DFT results

* Nb₃Ta₄Mo intermetallic (No. 123): r2SCAN+SOC volume 17.7 A^3/atom
* α-lithia: PET-OMat-S+D3(BJ) (machine-learned potential) volume 7.7 A^3/atom; vs experiment: volume 8.19 Å³/atom (diffraction)
* GaBNP (No. 156): LAK volume 12.1 A^3/atom
* La₂Rh₄NiPdB₂ (No. 139), +1.5% uniaxial strain along [001]: r2SCAN+rVV10+SOC volume 15.2 A^3/atom
* TaAuZn₄ intermetallic (No. 191): DFT (PBEsol) volume 14.9 A^3/atom
* Cd₄SbAsI₂ (No. 82): DFT (PBEsol) volume 34.8 A^3/atom
* ScHf₄Ti intermetallic (No. 38), +1.2% biaxial strain in the (100) plane: HSE06 hybrid DFT volume 22.4 A^3/atom
* Cd₄MgBeSe₅Te (No. 8): HSE06 hybrid DFT volume 27.4 A^3/atom
* GaAl2BN4 (R3m): DFT (PBEsol) volume 9.6 A^3/atom
* CaSnO3 (R-3): PBE0 volume 13.3 A^3/atom; vs experiment: volume 13.29 Å³/atom (diffraction)
* B₅N₃P₂ (No. 44): PET-OMAD-S (machine-learned potential) volume 7.9 A^3/atom
* Mg₂Zr₂Hg intermetallic (No. 139): HSE12 volume 21.8 A^3/atom
* Zr₃Cu₃SiGe₂ (No. 189): HSE06 hybrid DFT volume 16.0 A^3/atom
* InBiSb₂Se₂Te₄ (No. 6): DFT-LDA volume 29.2 A^3/atom
* aluminium niobate (No. 30): r2SCAN meta-GGA volume 10.1 A^3/atom
* TiIrPdCu (F-43m): HSE06 hybrid DFT volume 13.9 A^3/atom
* HgZn₃SeTe₃ (No. 156): PBEsol+D3 volume 28.2 A^3/atom
* La3Y3Hg3Mg2Al (Imm2): DFT (PBEsol) volume 26.8 A^3/atom
* SbPSe (No. 71): r2SCAN meta-GGA volume 23.8 A^3/atom
* GeSe (Cmc21): HSE06+D3(BJ) volume 25.1 A^3/atom; vs experiment: GeSe (Pnma): volume 22.57 Å³/atom (diffraction)
* Sn₇C (tin carbide) (No. 25): DFT-LDA volume 27.6 A^3/atom
* W₄Si₃Ge (No. 12): DFT (PBEsol) (remark: doubtful: it relaxed to a cell whose proportions differ from the given one's by over 8%) volume 14.7 A^3/atom
* La₂Ni₂ON₃ (No. 69): r2SCAN meta-GGA volume 13.1 A^3/atom
* Sr4TiSnO8 (C2/m): r2SCAN meta-GGA volume 14.2 A^3/atom